When BiCuO2 (bismuth copper oxide) (space group No. 11) is calculated with DFT-PBEsol, the cell volume per atom is 15.9 Å3/atom.
We ran DFT-HSE06 on BeTh2O5 (beryllium thorium oxide) (space group No. 8) and found that its cell volume per atom is 13.2 Å3/atom.
When BiBr3 (space group C2/m) is calculated with r2SCAN+D4, the cell volume per atom is 36.2 Å3/atom. In the lab, it shows a volume of 36.37 Å³/atom (diffraction).
We ran r2SCAN+rVV10 on Lu2CI2 (space group P-3m1) and found that its cell volume per atom is 25.2 Å3/atom.
We ran DFT-r2SCAN on Li2CN2 (space group No. 194) and found that its cell volume per atom is 10.6 Å3/atom. As measured, Li2CN2 (I4/mmm) has a volume of 11.78 Å³/atom (diffraction).
We ran r2SCAN+rVV10 on Ta2CsO5F (space group No. 74) and found that its cell volume per atom is 16.1 Å3/atom.
When Na2TlAgBr4 (sodium thallium silver bromide) (space group No. 123) is calculated with optB86b-vdW, the cell volume per atom is 28.8 Å3/atom.
When Ac4Rh3 intermetallic (space group No. 220) is calculated with DFT-r2SCAN, the cell volume per atom is 28.9 Å3/atom.